| Compound | Symmetry | System | Functional | Remark | Result | experiment |
|---|---|---|---|---|---|---|
| In3GaP4 | No. 121 | neutral interstitial indium (In_i), 32-atom cell, from the pure elements | SevenNet-0 (machine-learned potential) | - | defect formation energy 2.52 eV | - |
| K2NaMnCl6 | I4/m | Ba substituting for K, 1 in 6 | HLE17 | - | net spin moment of the cell 13 μB; largest spin moment on one atom 4.351 μB | - |
| RbHgGaF6 | No. 149 | - | r²SCAN | - | lattice constant a 5.710 Å; lattice constant c 5.804 Å | - |
| nickel aluminate | No. 141 | platinum-on-aluminum substitution (Pt_Al), 1 in 8 | PBEsol | - | density of states within about 0.4 eV of the Fermi level 0.390 states/eV per atom; spin polarisation near the Fermi level -99.78 %; net spin moment of the cell 7 μB; largest spin moment on one atom 1.448 μB | - |
| RhSbS | No. 198 | - | MACE-MPA-0 (machine-learned potential) | - | volume 18.9 Å³/atom | - |
| Nb3Rh | Pm-3n | Ti substituting for Nb, 1 in 24 | HSE06 | doubtful: it includes the strain energy of another functional's geometry | substitution energy -0.31 eV | - |
| La2WMoC3 | Cm | (010) surface, 3.4 Å film | HSE06 | - | calculated band gap 0.00 eV | - |
| (100)-oriented InAlN2 surface | No. 33 | 8.6 Å film | TPSS | doubtful: it includes the strain energy of another functional's geometry | surface energy 1.70 J/m2 | - |
| ScInS2 | P63/mmc | (11-20) surface, 7.3 Å film | HSEsol | - | ionization energy 4.88 eV | - |
| tetragonal molybdenum dioxide | - | - | LDA | doubtful: it includes the strain energy of another functional's geometry | energy of formation -2.12 eV/atom | formation enthalpy = -130 kcal/mol (tetragonal, TiO2 type, 298 K) |
| HfTiS2Se2 | Pm | - | r2SCAN+D3(BJ) | - | mean spacing of the layers 5.988 Å | - |
| Ag4Sn | No. 87 | - | r²SCAN | - | energy of formation 0.02 eV/atom | - |
| Sb3Te4 | Cmmm | - | PBEsol | - | volume 32.6 Å³/atom | - |
| RhAuSn2 | No. 164 | - | PET-OMAD-S (machine-learned potential) | - | elastic constant C44 49.70 GPa; Poisson's ratio (Hill average) 0.356; longitudinal speed of sound in a polycrystal 3.800 km/s; transverse speed of sound in a polycrystal 1.798 km/s; elastic Debye temperature 220.8 K | - |
| Al6P5Sb | No. 5 | germanium-on-antimony substitution (Ge_Sb), 1 in 4 | PBEsol | - | calculated widest gap near the Fermi level 0.693 eV; calculated gap between filled and empty levels 0.000 eV | - |
| Rb3K5Pd4S4Se4 | No. 1 | - | PBEsol | - | volume 25.8 Å³/atom | - |
| silica | No. 182 | gold-on-silicon substitution (Au_Si), 1 in 12 | optB88-vdW | doubtful: it includes the strain energy of another functional's geometry | substitution energy 12.67 eV | - |
| MnCo2Sn | Fm-3m | Mg substituting for Sn, 1 in 8 | PBEsol | - | substitution energy 0.90 eV | - |
| Ge4S2SeTe | No. 160 | - | r²SCAN | - | lattice constant a 3.914 Å; lattice constant c 42.42 Å | - |
| scandium(III) sulfide | No. 70 | lanthanum-on-scandium substitution (La_Sc) (site 2 of 2), 1 in 16 | HSE06 | - | calculated widest gap near the Fermi level 2.080 eV; calculated gap between filled and empty levels 2.080 eV | undoped Sc2S3 (Fddd): band gap = 2.53 eV (powder, diffuse reflection spectroscopy) |
| MoAlSb | - | (100)-oriented film, about 9 Å thick | PBEsol | - | density of states within about 0.2 eV of the Fermi level 0.807 states/eV per atom | - |
| (10-11)-oriented Co3Ni2 surface | No. 166 | 4.2 Å film | MACE-MPA-0 (machine-learned potential) | - | surface energy 2.43 J/m2 | - |
| AlB2-type yttrium diboride | - | vanadium-on-yttrium substitution, 1 in 8 | r²SCAN | - | density of states within about 0.4 eV of the Fermi level 0.286 states/eV per atom | - |
| In3GaSe4 | Cm | sheet, 1 layer | TASK | doubtful | ionization energy 6.13 eV | - |